Calculations on Cs₂O in Fm3̄m, #225 with r²SCAN+rVV10 yield a calculated minimum direct band gap of 1.97 eV. In the lab, Cs2O (R-3m) shows a smallest direct gap of 2.2 eV (powder, 4.2 K, optical absorption).
Calculations on MoBr2F in Cmcm with r²SCAN+U+rVV10 yield a calculated density of 4.44 g/cm3 and a formation energy ΔEcp relative to the most competing phases of 101 meV atom⁻¹.
Calculations on ScMgIn in P3m1, #156 (compare: mixture) with RPBE yield a V0 (RPBE) of 23.27 Å³ per atom and a ΔEf (RPBE) of -0.254 eV per atom.
With HSEsol, we obtain for ZnAl₂Sb₂Te in Cm, #8 an average volume per atom of 29 Å³ per atom.